Computed values

According to r²SCAN, Rh8Sr3B6 (space group Fmmm, No. 69) has a volume of 14.0 Å³/atom. Measurements on it find a volume of 13.92 Å³/atom (diffraction).
According to r2SCAN+rVV10, BaHfN2 (space group P4/nmm) has a net moment of 0.00 μB/atom.
At the r2SCAN+rVV10 level, Ga2MgTe2Se2 (space group C2, No. 5) shows a shear modulus of 19 GPa and a Young's modulus of 49 GPa.
According to r2SCAN+rVV10, NdCoH6 (space group R-3m) has an energy of formation of -0.44 eV/atom.